Calculated properties

formula  space group  system  method  remark  highest-frequency Γ mode without LO–TO splitting [cm^-1]  experiment
cubic MnPd2Cu  Fm-3m, No. 225  -  MACE-MPA-0 (machine-learned potential)  without LO-TO splitting  195  -
trigonal HfWC  P31m, No. 157  -  PBEsol  without LO-TO splitting  685  -
orthorhombic AuRhF4  Cmmm, No. 65  -  r2SCAN+D3(BJ)  without LO-TO splitting  515  -
orthorhombic V3Cu  Cmmm, No. 65  at a pressure of 10 GPa  PET-OMat-S (machine-learned potential)  without LO-TO splitting  301  -
monoclinic lutetium orthovanadate  P2/c, No. 13  -  PBEsol  without LO-TO splitting  835  LuVO4 (I41/amd): highest zone-centre phonon 899 cm⁻¹ (Raman)
trigonal WMo3Se4Te4  P3m1, No. 156  strained +1.12% in shear between [1-100] and [11-20]  rVV10  without LO-TO splitting  318  -
scheelite-type ScVO4  I41/a  +2% biaxial strain in the (110) plane, other dimensions held  PBEsol  without LO-TO splitting  806  unstrained ScVO4 (I41/a): highest zone-centre phonon 826.1 cm⁻¹ (powder, Raman)
tetragonal SrZn2GaSi  I4mm, No. 107  -  PBEsol  without LO-TO splitting  319  -
monoclinic InAl3P2Sb2  Cm, No. 8  -  r²SCAN  without LO-TO splitting  425  -
rhombohedral Lu2YBiO6  R3, No. 146  lattice fixed to that of Lu2BiSbO6  PBEsol  without LO-TO splitting  553  -
cubic SrPbFeNbO6  F-43m, No. 216  -  PBEsol  not the ground state; without LO-TO splitting  747  -
tetragonal CaLiBi  I4/mmm, No. 139  -  r²SCAN  without LO-TO splitting  290  -
cubic titanium orthosilicate  F-43m, No. 216  -  SevenNet-l3i5 (machine-learned potential)  without LO-TO splitting  1031  -
HfTeHBr  R3m  -  rVV10  without LO-TO splitting  1015  -
cubic ZrZnGa  F-43m, No. 216  -  PBEsol  without LO-TO splitting  242  -
orthorhombic W2SiGe3  Amm2, No. 38  -  HSE06  without LO-TO splitting  362  -
triclinic MgSb4O8  P-1, No. 2  -  r²SCAN  without LO-TO splitting  649  -
Mg2La2Ag3AuIn2  C2  -  PBEsol  without LO-TO splitting  245  -
hexagonal krypton  P63/mmc, No. 194  at a pressure of 1 GPa  r2SCAN+D3(BJ)  without LO-TO splitting  78  -
tetragonal Ag2CdGeS4  I-4, No. 82  -  MACE-MPA-0 (machine-learned potential)  without LO-TO splitting  331  -
orthorhombic BaYCuSe3  Cmcm, No. 63  -  r²SCAN  without LO-TO splitting  205  -
tetragonal Co5Ni  P4/mmm, No. 123  -  r²SCAN  without LO-TO splitting  275  -
NaGaIn2Br6  R-3  on the lattice of NaGaIn2Cl6  r²SCAN  without LO-TO splitting  258  -
hexagonal SiGe  P63mc, No. 186  -  HSE06  without LO-TO splitting  421  Si0.5Ge0.5 (diamond-type random alloy, Fd-3m): highest zone-centre phonon 490 cm⁻¹ (film, 300 K, Raman scattering)